cubic cesium fluorosilicate [Fm$\bar{3}$m] by r²SCAN (remark: without LO-TO splitting) → highest optical phonon frequency at Γ 718 cm^-1; vs measured: highest zone-centre phonon = 723 cm⁻¹ (powder, infrared absorption in Nujol mull)
tetragonal SnHgTl$_2$Se$_4$ [I$\bar{4}$2m] by r2SCAN+rVV10 (remark: without LO-TO splitting) → highest optical phonon frequency at Γ 237 cm^-1
trigonal sodium hexafluorotitanate [P321] by r2SCAN+rVV10 (remark: without LO-TO splitting) → highest optical phonon frequency at Γ 639 cm^-1
Sr2BiI [R-3m] by r2SCAN+rVV10 (remark: without LO-TO splitting) → highest optical phonon frequency at Γ 135 cm^-1
orthorhombic lithium metagermanate [Cmc2$_1$] by HSE06 (remark: without LO-TO splitting) → highest optical phonon frequency at Γ 820 cm^-1